Simulation summary

EuFe2P2 [I4/mmm], (101) surface, 7.1 Å film
functional: r²SCAN
magnetization M: 2.44 μB/atom

MnFeHfSi<sub>2</sub> [I-4m2]
functional: HSE06
magnetization M: 1.03 μB/atom

La<sub>2</sub>ZnVO<sub>6</sub> [R-3]
functional: PBEsol
magnetization M: 0.10 μB/atom

IrNi<sub>5</sub> [Amm2], (010)-oriented surface, 3.8 Å thick
functional: r²SCAN
magnetization M: 0.92 μB/atom

Co<sub>2</sub>Ni<sub>8</sub>Zn [C2/m], (001)-oriented surface, 10.6 Å thick
functional: PBEsol
magnetization M: 0.74 μB/atom

MnAgIn<sub>2</sub>Se<sub>2</sub>S<sub>2</sub> [Fmm2]
functional: HSE06
magnetization M: 0.58 μB/atom

BaRu<sub>2</sub>O<sub>8</sub> [C2/m], (110)-oriented surface, 14.1 Å thick
functional: LDA
magnetization M: 0.17 μB/atom

UCoAs<sub>2</sub> [P4/nmm], (100)-oriented surface, 5.9 Å thick
functional: PBEsol
magnetization M: 0.38 μB/atom

Mn2YPN [Cmcm, no. 63]
functional: r²SCAN+rVV10
magnetization M: 1.02 μB/atom

Fe2Pd6Cu [Fmmm], (010) surface, 10.9 Å film
functional: PBEsol
magnetization M: 0.93 μB/atom

RuFeIr<sub>4</sub> [Pmmm], (110)-oriented surface, 8.7 Å thick
functional: PBEsol
magnetization M: 0.37 μB/atom

FePtCu<sub>2</sub> [P4mm]
functional: LDA
magnetization M: 0.71 μB/atom

TlCrVI<sub>6</sub> [P312]
functional: LDA
magnetization M: 0.67 μB/atom

dicobalt diphosphate [P2<sub>1</sub>/c]
functional: HSE06
remark: not the ground state
magnetization M: 0.55 μB/atom

UAsS [P4/nmm]
functional: r²SCAN
magnetization M: 0.84 μB/atom
observed: saturation moment per atom 0.39 μB (4.2 K, spontaneous moment from easy-axis magnetisation)

Fe<sub>2</sub>Co<sub>3</sub>Ni<sub>2</sub>, (100) slab, ~8 Å thick, indexed on the ordered crystal's axes, outermost Fe replaced by Ru
functional: LDA
magnetization M: 1.48 μB/atom

Co<sub>5</sub>Cu [P-6m2], (11-20)-oriented surface, 7.4 Å thick
functional: HSE06
remark: doubtful: the run may have ended in a false, metastable or unconverged electronic or spin state
magnetization M: 1.66 μB/atom

TiWCo3Pt3 [P-4m2]
functional: PBEsol
magnetization M: 0.35 μB/atom

Pt<sub>7</sub>Ni<sub>4</sub> [P-1]
functional: PBEsol+SOC
magnetization M: 0.37 μB/atom

TiVO<sub>4</sub> [C222<sub>1</sub>]
functional: PBEsol
magnetization M: 0.16 μB/atom

HfTaNb<sub>2</sub>Ni<sub>4</sub>Si<sub>8</sub> [I4mm]
functional: PBEsol
magnetization M: 0.03 μB/atom

CeAgPb [P6<sub>3</sub>mc], (10-10)-oriented surface, 4.2 Å thick
functional: r²SCAN
magnetization M: 0.47 μB/atom

HfIrCoIn [F-43m], (110)-oriented surface, 4.5 Å thick
functional: HSEsol
magnetization M: 0.21 μB/atom

Ba<sub>2</sub>VO<sub>4</sub> [I4/mmm]
functional: vdW-DF-cx
magnetization M: 0.11 μB/atom